When NbMn₂Te₄ (C2/m) is calculated with PBEsol, the N(E) within ~0.2 eV of E_F is 0.804 states/eV per atom, the spin polarisation in the vicinity of the Fermi level is -13.02 % and the largest local magnetic moment (spin contribution) is 3.187 μ_B.

We ran PET-OMat-S (machine-learned potential) on In₃Co₂Zr₃ (P6̄2m) (remark: without LO-TO splitting) and found that its highest optical phonon frequency at Γ is 209 cm-1.

We ran B3LYP on CuRbCs₄Sb₂ (R3̄m) (+1% axial strain in the [11̄00] direction) and found that its calculated smallest direct gap is 1.885 eV.

We ran PBE+U on CoTl₂LiF₆ (C2/c) and found that its largest local magnetic moment (spin contribution) is 3.250 μ_B.

When wurtzite InSb (P63mc) is calculated with vdW-DF3-opt2, the enthalpy of formation is -0.1 eV/atom. Measurements on InSb (F-43m) find a formation enthalpy of -31 kJ/mol, or -0.16 eV/atom (298 K, thermochemical tables).

We ran MACE-MPA-0 (machine-learned potential) on In₂CuYb (Cmcm) (remark: without LO-TO splitting) and found that its highest optical phonon frequency at Γ is 160 cm-1.

We ran PBEsol on Al₄PtNiCo₄Ir₂Ti₄ (I4̄2m) (+2% axial strain in the [001] direction) and found that its N(E) within ~0.4 eV of E_F is 0.646 states/eV per atom, its spin polarisation in the vicinity of the Fermi level is 14.07 %, its largest local magnetic moment (spin contribution) is 0.728 μ_B, its strain energy is 0.736 meV atom⁻¹ and its σ (uniaxial, tension positive) is 0.905 GPa.

When ZnCu₂GeTe₄ (Aem2) is calculated with PBEsol, the N(E) within ~0.4 eV of E_F is 0.169 states/eV per atom and the ΔE relative to the I4̄2m configuration is 1.851 meV atom⁻¹.